Computed values

With r2SCAN+rVV10, we obtain for tetragonal KCu2SbSe4 [I-42m, No. 121] a formation energy of -0.39 eV/atom. With r2SCAN+rVV10, we obtain for tetragonal CsNi25Sn5Te10 [P4/m, No. 83] a bulk modulus of 23 GPa. Calculations on tetragonal Fe2OsAl2 [I4/mmm, No. 139] with r²SCAN yield a largest atomic moment of 2.75 μB, a magnetisation of 0.00 T, a size of the spin polarisation at Fermi level of 0.00 % and a lead of parallel spins over the best other order of -19.5 meV per magnetic atom. With r²SCAN, we obtain for monoclinic lutetium pyrogermanate [C2/m, No. 12] a formation energy of -2.81 eV/atom. Calculations on the (10-10) surface of Be3AlN3 [P63/mmc] with r²SCAN yield an ionization potential of 5.02 eV. Calculations on orthorhombic CsSc2Zr14Ga4Si10Sb2 [Cmmm, No. 65] with r²SCAN yield a bulk modulus of 100 GPa. Calculations on rhombohedral Pd7Sc2Nb12Mo8Se8S32 [R3m, No. 160] with r²SCAN yield a volume of 18.9 Å³/atom. With HSE, we obtain for rhombohedral In3GaO6 [R3, No. 146] a magnetic moment of 0.00 μB/atom. Calculations on KPt2Sn [Pmmn] with r²SCAN yield a magnetic moment of 0.00 μB/atom. With r2SCAN+U, we obtain for Li3FeO4 [P2/c] a bulk modulus of 103 GPa. With r²SCAN, we obtain for AsO [P3m1] a calculated band gap of 3.80 eV. With r²SCAN, we obtain for an orthorhombic hafnium titanate(100) slab [Pca2_1, No. 29] (on: cation) an adsorption energy of NH3 on a metal or metalloid ion of -1.61 eV. With G0W0 from r2SCAN, we obtain for CrVO4-type thallium(III) phosphate (start: r²SCAN) a least direct gap by G0W0 from r2SCAN of 3.67 eV and an excess of the least direct gap over the band gap by G0W0 from r2SCAN of 0.45 eV. With r²SCAN, we obtain for tetragonal Li2GaBS4 [I-4, No. 82] a hole self-trapping energy of 0.11 eV and a depth of the self-trapped hole's level of 0.93 eV. Calculations on orthorhombic Sr7RuBi2 [Cmc2_1, No. 36] with r2SCAN+rVV10 yield a formation energy of -0.41 eV/atom. Calculations on a carbon interstitial defect in rhombohedral Tb2MgNi9Ga3B3 [R-3m, No. 166] with r²SCAN (remark: in a cell of 36 atoms) yield a binding energy of one added C atom of -2.20 eV and a volume that one added C atom takes up of 8.8 Å³. Calculations on tetragonal zirconium silicate [I4_1/amd, No. 141] with QSGW with the vertex yield a band gap by QSGW with the vertex of 8.11 eV and a least direct gap by QSGW with the vertex of 8.42 eV. In experiments on it, the band gap is 7.1 eV (estimate from synchrotron-excited luminescence spectra). Calculations on monoclinic magnesium dimolybdate [P2_1/c, No. 14] with HSE yield a formation energy of -2.16 eV/atom. With r²SCAN, we obtain for cubic ZrOsIrAl [F-43m, No. 216] an electronic permittivity by r2SCAN of 30.59. Calculations on tetragonal MgBeSi2N4 [I-4, No. 82] with r²SCAN yield a formation energy of -1.29 eV/atom. Calculations on monoclinic Pb2UO5 [C2/c, No. 15] with HSE06+D3 yield a calculated band gap of 3.22 eV. With r2SCAN+rVV10, we obtain for a tetragonal TlInTeO6(103) slab [P-42_1m, No. 113] a surface energy of 1.26 J/m2. With HSE, we obtain for hexagonal Ga2SeS [P6_3mc, No. 186] a calculated band gap of 2.34 eV. Calculations on CuInTeS [Cc] with r2SCAN+rVV10 yield a volume of 25.0 Å³/atom. Calculations on GeAs [R-3m] with r²SCAN yield a formation energy of 0.07 eV/atom. With r²SCAN, we obtain for cubic Na4YSb3Te8 [P4_332, No. 212] a volume of 31.6 Å³/atom. With r2SCAN+rVV10, we obtain for rhombohedral AgIrS2 [R-3m, No. 166] a density of 7.81 g/cm³, an energy above competing phases of 29 meV/atom and a cohesive energy of 4.60 eV/atom. With r²SCAN, we obtain for LaB3O6 [C2/c] a formation energy of -2.98 eV/atom. With r²SCAN, we obtain for monoclinic Pd5Si2 [C2/c, No. 15] a formation energy of -0.60 eV/atom. Calculations on a tetragonal VBO4(100) slab [I-4, No. 82] with band alignment in G0W0 (on r2SCAN's bands) yield an ionisation energy by G0W0 of 10.34 eV and an electron affinity by G0W0 at the most stable face of 5.00 eV. With r²SCAN, we obtain for interstitial H in Ca6Nb21C26 [Fm-3m] a binding energy of one added H atom of 1.67 eV, a volume that one added H atom takes up of 0.4 Å³ and a change of the cell's net moment with one H atom added of -0.95 μB. With r²SCAN, we obtain for rhombohedral Li3LaAs2 [R-3m, No. 166] a volume of 19.8 Å³/atom.